Simulation summary

formula & theory & mean density of states in a window of roughly ±0.4 eV centred on E$_F$ [states/eV per atom] & spin polarisation near the Fermi level [%] & largest atomic spin magnetic moment [Bohr magnetons] & measured \\
\hline
pyrochlore Lu$_2$V$_2$O$_7$ & r2SCAN+D3(BJ) & 0.222 & 99.98 & 0.886 & ordered moment = 0.95 μB (powder, for V, 5 K, SQUID saturation moment per V) \\